antifluorite Mg2Ge (space group Fm-3m), (111) surface, 11.1 Å film by PBEsol+D3(BJ) => computed smallest direct gap 0.967 eV; vs expt.: bulk Mg2Ge (antifluorite, Fm-3m): smallest direct gap 1.64 eV (E0 transition at k = 0, tentative assignment, electroreflectance)
chalcopyrite-type zinc tin antimonide, (110) facet, d_slab = 6.7 Å by HSE06 hybrid DFT => computed smallest direct gap 0.746 eV; vs expt.: bulk ZnSnSb2 (chalcopyrite, I-42d): band gap 0.4 eV
3C-silicon carbide, (110) facet, H-terminated 7.7 Å slab by PBE0@PBE => computed smallest direct gap 3.802 eV; vs expt.: bulk SiC (cubic, F-43m): smallest direct gap 6.0 eV (300 K)
CuPt-ordered In₂PAs (space group R3m, no. 160), (11-20) facet, d_slab = 4.2 Å by DFT-LDA => computed smallest direct gap 1.879 eV
monoclinic Al₆As₄SbP (space group Cm, no. 8), (010) facet, d_slab = 18.4 Å by HSE06@PBE => computed smallest direct gap 1.884 eV
zinc-blende boron phosphide (space group F-43m, no. 216), (110) facet, d_slab = 11.2 Å by r²SCAN+D3(BJ) => computed smallest direct gap 1.396 eV; vs expt.: BP (F-43m): smallest direct gap 4.25 eV (film, photo- and electroreflectance)
wurtzite cadmium sulfide by PBE0@PBE => computed smallest direct gap 2.691 eV; vs expt.: band gap 2.58 eV (at 1.3 K)
rhombohedral GeBiSbTe₄ (space group R3m, no. 160), sheet, 1L nanosheet by rev-vdW-DF2 => computed smallest direct gap 0.642 eV; vs expt.: bulk GeBiSbTe4 (trigonal, R-3m): band gap 0.2 eV